DFT results

formula, symmetry, case, measured, theory, remark, result
Ni3AuSn6, #166, -, -, r2SCAN+rVV10, -, DOS near EF (about ±0.2 eV) 0.340 states/eV per atom
TiMoSi(001) slab, #62, 4.0 Å thick film, -, HISS, -, theoretical band gap 0.0 eV
Ag2InGaGeO6, #5, -, -, r²SCAN, -, directionally averaged hole effective mass (harmonic mean) 1.807 m₀; G_VRH 33.12 GPa; modulus of elasticity (Hill average) 90.08 GPa; alloy formation enthalpy from the C2/m parent compounds Ag2In2GeO6 and Ag2Ga2GeO6 14.73 meV atom⁻¹; Poisson's ratio (Hill) 0.360; longitudinal sound velocity vl (polycrystalline) 4.904 km/s
ordered Hf0.75Zr0.25C, #221, "neutral carbon vacancy (next to 6 Hf), 64-atom supercell, elemental reference states", -, HSE06, doubtful: it includes the strain energy of another functional's geometry, defect formation enthalpy ΔHf 1.3 eV
Ta2Nb2CrN5, I4mm, "(110) surface, 4.3 Å film", -, r²SCAN, not the ground state, work function Φ 3.0 eV
BaSr2In3(101) slab, #123, 7.7 Å thick film, -, optB88-vdW, -, DOS near EF (about ±0.2 eV) 0.637 states/eV per atom
SrPd4Si, #51, "neutral strontium vacancy, 24-atom supercell, elemental reference states", -, HSE06, doubtful: it includes the strain energy of another functional's geometry, defect formation enthalpy ΔHf 3.7 eV
Ti3SiGe5, #5, -, -, r2SCAN-L, -, DOS near EF (about ±0.4 eV) 0.450 states/eV per atom
Sc2InSe, R-3m, -, -, GGA-PBEsol, -, DOS near EF (about ±0.2 eV) 0.555 states/eV per atom; mean Fermi speed 3.763 10⁵ m/s; G_VRH 38.80 GPa; modulus of elasticity (Hill average) 99.44 GPa; elastic stiffness c11 125.3 GPa; elastic stiffness c12 35.65 GPa
K2LiAlP2, Ibam, -, -, GGA-PBEsol, -, volume 23 A^3/atom
Hf4MoIr3, #69, -, -, r²SCAN, -, unit cell dimension c 12.84 Å; mass density 16.61 g/cm^3; mean NN distance 2.819 Å; mean nearest-neighbour (NN) distance of hafnium for a coordination number of 14 3.011 Å
H4Mn2P2SO9, #1, dopants far apart, -, r2SCANh, not the ground state, theoretical gap between the highest occupied and lowest unoccupied levels 1.536 eV; total spin moment per cell 16 μ_B; maximum local spin moment 3.852 μ_B
Sr2RuCoSi2, #115, "neutral silicon antisite on the cobalt site, 24-atom supercell, elemental reference states", -, OFR2, doubtful: it includes the strain energy of another functional's geometry, defect formation enthalpy ΔHf 1.3 eV
Rb2TiF5(010) slab, #71, 12.6 Å thick film, -, GGA-PBEsol, -, DOS near EF (about ±0.2 eV) 0.422 states/eV per atom; spin polarisation near the Fermi level 93.14 %; maximum local spin moment 0.788 μ_B
defect wurtzite HC2N3(110) slab, -, 7.7 Å thick film, -, r2SCAN+D3(BJ)-ATM, -, VBM depth below vacuum 6.8 eV
Cs3TaO4, I-42m, -, -, HSE12s, -, theoretical Eg^dir 4.776 eV
InGaAlSb3, #6, "lead at the aluminum position (site 2 of 2), 1/4 substitution", -, LDA, doubtful: it includes the strain energy of another functional's geometry, energy of substitution 1.0 eV
BaCo2S3, Cmcm, "N substituting for S (4-fold site), 1 in 12", -, BEEF-vdW, -, DOS near EF (about ±0.4 eV) 0.806 states/eV per atom; spin polarisation near the Fermi level -6.67 %; total spin moment per cell 12.16 μ_B; maximum local spin moment 1.471 μ_B
Sr3AsSb(100) slab, #59, 4.7 Å thick film, -, GGA-PBEsol, -, VBM depth below vacuum 2.9 eV
ordered RhNiAs0.5P0.5, #99, -, -, rVV10, -, DOS near EF (about ±0.4 eV) 0.289 states/eV per atom
MgCoAs(110) slab, #62, 5.0 Å thick film, -, HSE06, -, work function Φ 4.2 eV
Sc3ZrGa12, P4/mmm, "Cd substituting for Sc (site 2 of 2), 1 in 6", -, HSE06, doubtful, DOS near EF (about ±0.4 eV) 0.310 states/eV per atom
hexagonal perovskite Ba5Nb4O15, -, "sodium at the barium position (site 3 of 3), 1/5 substitution", "undoped Ba5Nb4O15 (P-3m1): band gap = 3.78 eV (powder, diffuse reflectance)", DD-RSH-CAM, -, theoretical width of the largest electronic gap close to EF 3.235 eV; theoretical gap between the highest occupied and lowest unoccupied levels 1.388 eV; total spin moment per cell 1 μ_B; maximum local spin moment 0.675 μ_B
Ba2AgCu, #11, -, -, GGA-PBEsol, -, volume 32 A^3/atom